First-principles data

We ran r²SCAN on monoclinic Ga1 Ge2 In2 Sc1 Se6 [C2, #5] and found that its lowest zone-center optical phonon frequency (negative if imaginary) is -93.31 cm⁻¹.
We ran optB86b-vdW on monoclinic S1 Sc2 Se1 Te1 [P2/m, #10] (remark: doubtful: it includes the strain energy of another functional's geometry) and found that its E$_f$ is -1.64 eV per atom.
We ran PBEsol on RbLi2BiBr6 [R-3] and found that its stiffness matrix element C33 is 18.30 GPa, its stiffness matrix element C44 is 4.34 GPa, its max. Γ phonon freq. (computed cell) is 257.5 cm⁻¹, its Poisson's ratio (Voigt–Reuss–Hill average) is 0.279, its isotropic aggregate V$_P$ is 2.348 km/s and its aggregate shear-wave velocity V$_S$ is 1.300 km/s.
When tetragonal magnesium germanium nitride [I$\bar{4}$2d, #122] is calculated with SevenNet-0 (machine-learned potential) (remark: without LO-TO splitting), the maximum zone-center phonon frequency (no LO-TO splitting) is 700 cm⁻¹.
We ran PBEsol on tetragonal Ge1 K2 Mg1 S4 [I$\bar{4}$2m, #121] and found that its lowest zone-center optical phonon frequency (negative if imaginary) is 90.05 cm⁻¹, its relative permittivity ε$_r$ (electronic contribution, averaged over directions) is 4.536, its static refractive index n(0) averaged over directions is 2.130 and its birefringence Δn (n$_e$ − n$_o$) is 0.136.
We ran HSE06+D3(BJ) on rhombohedral Al1 Bi3 Se6 [R3m, #160] and found that its electron effective mass m* is 0.21 m_e.
When tetragonal B1 K1 S4 Si1 [I$\bar{4}$, #82] is calculated with LDA, the V/N is 21.2 A^3/atom.
We ran LDA on tetragonal Cd2 Cu1 Ga1 Se4 [I$\bar{4}$, #82] (remark: without LO-TO splitting) and found that its maximum zone-center phonon frequency (no LO-TO splitting) is 251 cm⁻¹.
When chalcopyrite CuAlS2 [I-42d] is calculated with PBEsol+U, the V/N is 18.1 A^3/atom. Experiment gives CuAlS2 (I-42d) a volume of 18.38 Å³/atom (diffraction).
We ran HSE06+D3(BJ) on bulk Janus 3R-MoSSe (+1.5% biaxial strain parallel to (0001), zero out-of-plane strain) and found that its calculated minimum direct band gap is 1.856 eV.
We ran optB88-vdW on trigonal Hf1 Se6 Ti1 Zr1 [P312, #149] (remark: without LO-TO splitting) and found that its maximum zone-center phonon frequency (no LO-TO splitting) is 248 cm⁻¹.
We ran r2SCAN+D3(BJ) on ScBi3Se4Cl4 [Cm] and found that its electron effective mass m* is 0.32 m_e.
We ran HSE06 on cubic Al1 Cu4 Mg1 [F$\bar{4}$3m, #216] and found that its E$_f$ is -0.13 eV per atom.
We ran r²SCAN on monoclinic Mg2 O3 S1 Zn2 [Cm, #8] and found that its volumetric mass density is 3.951 g/cm³, its avg. NN distance r$_{NN}$ is 2.014 angstrom, its a-axis length is 11.27 angstrom, its lattice parameter b is 3.421 angstrom, its unit-cell edge length c is 5.773 angstrom and its conventional-cell β is 101.6 deg.
We ran PBEsol+D3 on wurtzite GaP [P63mc] and found that its V/N is 20.3 A^3/atom. Experiment gives GaP (F-43m) a volume of 20.24 Å³/atom (diffraction).
When VIr3Al2 [P4/mmm] is calculated with r²SCAN, the V/N is 13.5 A^3/atom.
We ran optB88-vdW on cubic Rh3 V1 [Pm$\bar{3}$m, #221] (-2.4% [001] uniaxial strain) and found that its DOS near E$_F$ (about ±0.2 eV) is 0.643 states/eV per atom, its average v$_F$ is 4.689 10⁵ m/s, its E(ε) − E(0) is 7.670 meV/atom and its axial stress under uniaxial loading (tensile positive) is -7.344 GPa.
We ran LDA on Ge2TeSe4S2 [C2] and found that its lowest zone-center optical phonon frequency (negative if imaginary) is 60.77 cm⁻¹.
When LiBSe2 [I-42d] is calculated with r2SCAN0, the calculated minimum direct band gap is 3.740 eV.
When L12 MnNi$_3$ [Pm$\bar{3}$m, #221] (+1.6% biaxial strain parallel to (001), zero out-of-plane strain) is calculated with PBEsol (remark: without LO-TO splitting), the maximum zone-center phonon frequency (no LO-TO splitting) is 284 cm⁻¹.
When orthorhombic gallium tantalate [Cmmm, #65] is calculated with LDA (remark: without LO-TO splitting), the maximum zone-center phonon frequency (no LO-TO splitting) is 839 cm⁻¹.
We ran LDA on cubic Ta1 Te4 Tl3 [I$\bar{4}$3m, #217] and found that its isotropic shear modulus μ (Hill approximation) is 6.83 GPa, its VRH Young's modulus is 18.93 GPa, its stiffness matrix element C11 is 47.16 GPa, its stiffness matrix element C12 is 17.68 GPa and its stiffness matrix element C44 is 3.85 GPa.
When BaSrF2 [R-3m] (+1.5% biaxial strain in the (0001) plane) is calculated with optB86b-vdW, the DOS near E$_F$ (about ±0.2 eV) is 0.273 states/eV per atom, the E(ε) − E(0) is 2.325 meV/atom and the ⟨σ$_∥$⟩ (tension positive) is 0.988 GPa.
We ran PBEsol on Sn3Si2Ge [Imm2] (remark: without LO-TO splitting) and found that its maximum zone-center phonon frequency (no LO-TO splitting) is 379 cm⁻¹.